Computed values

At the DFT-r2SCAN level, ordered Sn0.5Ge0.25Si0.25 in Pmm2 (-0.75% uniaxial strain along [010]) shows a lattice parameter along the a axis of 4.243 Å, a cell length b of 4.265 Å, a lattice constant c of 6.131 Å, a density ρ of 5.061 g/cc, a mean nearest-neighbor separation of 2.555 Å and a minimum first-shell distance around Sn of 2.601 Å.

At the DFT-r2SCAN level, calcium metavanadate (CaV2O6) in C2/m (+1% uniaxial strain along [001]) shows a lowest Γ-point phonon frequency excluding acoustic modes (imaginary reported as negative) of 111.9 cm-1, an ε∞ (isotropic average) of 3.738 and a mean long-wavelength refractive index of 1.933.

At the DFT-r2SCAN level, Cu2RhMg in I4/mmm shows a ρλ figure of merit for basal-plane transport of 12.14 10⁻¹⁶ Ω m² and a ρ0 × λ (∥ c) of 8.108 10⁻¹⁶ Ω m².

According to DFT-r2SCAN, YSH in P6_3/mmc has a density ρ of 4.451 g/cc, a mean nearest-neighbor separation of 2.400 Å, a lattice parameter along the a axis of 3.761 Å, a lattice constant c of 7.429 Å and an average S-site bond length (12 nearest neighbors) of 2.857 Å.

At the SOGGA11 level, PbVZr in I4/mmm (on the lattice of ZrVSb) shows a DOS within ~0.2 eV of EF of 0.814 states/eV per atom.

At the DFT-PBEsol level, In4CuNi in P4/mmm (remark: without LO-TO splitting) shows a highest-frequency Γ mode without LO–TO splitting of 196 cm-1.

According to PET-MAD-S 1.6 (machine-learned potential), Cu3La4Ge in Pmm2 (+2.4% biaxial strain in the (001) plane, other dimensions held) has a strain energy of 11.27 meV per atom and an average in-plane stress (σxx + σyy)/2 (tensile > 0) of 2.926 GPa.

According to HSE06+BSE, lithium fluoride (LiF) in Fm-3m has a binding energy of the lowest Q = 0 exciton of 2.147 eV, a lowest bright exciton energy of 9.334 eV and a refractive index at λ = 589 nm from the Bethe–Salpeter equation of 1.480. Experimentally, LiF (Fm-3m) has an exciton binding of 1.6 eV (an estimate from experimental data aided by calculation) and a refractive index of 1.36 (at 3500 nm).

At the TM level, TiMo2SiC4 in P3m1 shows an atomic volume of 12.0 A^3/atom.

According to DFT-r2SCAN, In2Mg6C in P4/mmm has a bulk resistivity at room temperature of 12.6 micro-ohm cm.

According to BLYP+D3, Ba2BiSbO6 in C2/m (+3% uniaxial strain along [100], other dimensions held) has a strain energy of 7.777 meV per atom and a σ (uniaxial, tension positive) of 4.700 GPa.

According to non-SCC DFTB (tight binding), γ-Si3N4 in Fd-3m (+3% biaxial strain in the (111) plane) has an atomic volume of 9.8 A^3/atom. Measurements on unstrained Si3N4 (P63/m) find a volume of 10.39 Å³/atom (150 K, diffraction).

According to DFT-r2SCAN, RbSnAs in P3m1 has an enthalpy of formation of -0.47 eV atom⁻¹.

At the DFT-PBEsol level, ordered In2.5Ga0.5S4 in I-4 (at 6 GPa) (remark: without LO-TO splitting) shows a highest-frequency Γ mode without LO–TO splitting of 319 cm-1.

According to optPBE-vdW, CmPd2 in Fd-3m (remark: not the ground state) has a computed E_gap of 0.00 eV.

At the DFT-PBEsol level, SnV in P2_13 shows an atomic volume of 17.3 A^3/atom.

According to PET-MAD-S 1.6 (machine-learned potential), Be3CdSTe3 in R3m has a K0 of 56 GPa.

At the DFT-HSE06 level, Zn3Hg4CdS8 in R3m shows a computed E_gap of 1.17 eV.

At the HISS level, Cu2In2SnSb in P-4m2 shows an atomic volume of 21.9 A^3/atom.

At the DFT-PBEsol level, Au4Ca2Ba2As3P in Cm (remark: without LO-TO splitting) shows a highest-frequency Γ mode without LO–TO splitting of 270 cm-1.

At the DFT-PBEsol level, ZnCdMg2Te4 in P-4m2 (+2% biaxial strain in the (110) plane) shows a strain energy of 3.077 meV per atom and an average in-plane stress (σxx + σyy)/2 (tensile > 0) of 0.777 GPa.

At the PET-OMat-S (machine-learned potential) level, HfW2AlN4 in P3m1 shows an enthalpy of formation of -0.62 eV atom⁻¹.

According to DFT-r2SCAN, rutile tin dioxide (-3% uniaxial strain along [001], other dimensions held) has a lowest Γ-point phonon frequency excluding acoustic modes (imaginary reported as negative) of 89.69 cm-1.

According to DFT-r2SCAN, K2CaH3F in Immm (+1% biaxial strain in the (001) plane, other dimensions held) has a lowest Γ-point phonon frequency excluding acoustic modes (imaginary reported as negative) of 66.52 cm-1.